ZrMoSe2Te2 in P-3m1; DFT-HSE06; DOS near E_F (about ±0.4 eV): 0.280 states/eV per atom
tetragonal Pt3Ni5 in #119; PBEsol+DMFT; max. long-lived d moment (PM state): 0.312 Bohr magnetons; largest instantaneous d-shell magnetic moment: 1.056 Bohr magnetons; QP mass enhancement: 1.836
cubic CaTiF6 (calcium hexafluorotitanate) in #225; DFT-HSE06; atomic volume: 17.6 Å³/atom [measured: CaTiF6 (R-3m): volume = 16.99 Å³/atom (diffraction)]
tetragonal In2GeF4 in #139; DFT-HSE06; theoretical energy gap: 1.45 eV
CsCuBr3 in I4/mmm, +2.4% uniaxial strain along [001], other dimensions held; DFT-PBEsol; elastic strain energy: 1.174 meV per atom; uniaxial tensile stress (negative in compression): 0.588 GPa
tetragonal SnSbO4 in #119; optB88-vdW; formation energy per atom: -1.40 eV atom⁻¹
BaHfPd2Sb2 in P-3m1; DFT-HSE06; DOS near E_F (about ±0.2 eV): 0.229 states/eV per atom
hexagonal Pt2Ge in #194; DFT-PBEsol; DOS near E_F (about ±0.2 eV): 0.530 states/eV per atom
tetragonal SrNiRuGe2 in #119; DFT-HSE06; theoretical energy gap: 0.00 eV
Ti4PtSe10 in P-3m1; HSE06+D3(BJ) (remark: doubtful); theoretical energy gap: 0.25 eV
rhombohedral TiB2 (titanium diboride) in #166; SCAN; DOS near E_F (about ±0.2 eV): 0.330 states/eV per atom
monoclinic CBr4 in C2/c, at 4 GPa; DD-RSH-CAM; theoretical energy gap: 4.43 eV